First-principles data

* Cd3HgAs8 (space group No. 21): vdW-DF3-opt2 density of states within about 0.4 eV of the Fermi energy 0.107 states/eV per atom
* Ba2CuGa3Ge4 (space group No. 21), silicon at the gallium position (4-fold site), substituted fraction x = 1/9: DFT-r2SCAN (remark: doubtful: the k-mesh, or the interpolation on it, may be too coarse) a 6.569 Å, cell parameter along the b axis 6.617 Å
* B1 barium oxide, silicon at the oxygen position, doped with 6.25% silicon: DFT-PBEsol net magnetic moment of the simulation cell (spin only) 2 μB, maximum site-projected spin moment 0.987 μB
* WO3 (tungsten trioxide) (space group No. 185), nitrogen at the oxygen position (next to 1 W), substituted fraction x = 1/18: DFT-HSE06 a 7.386 Å, unit-cell edge length c 7.693 Å, mean distance between the dopant and the closest atom 1.859 Å, lattice volume change on a per-atom basis 0.917 %
* Gd2SnS5 (space group No. 55): DFT-r2SCAN maximum site-projected spin moment 7.002 μB
* GaTaO4 (gallium tantalate) (space group No. 60), (010)-oriented surface, film 5.8 angstroms in thickness: HISS calculated bandgap 6.4 eV [experimental value: bulk GaTaO4 (P2/c): band gap 4.61 eV (powder, diffuse reflectance)]
* (001) Hf2TiO6 surface (space group No. 136), film 18.7 angstroms in thickness: HISS conduction band minimum below the vacuum level 1.4 eV
* Ga2AlP2Sb (space group No. 69): DFT-r2SCAN mean atomic volume 19 A^3/atom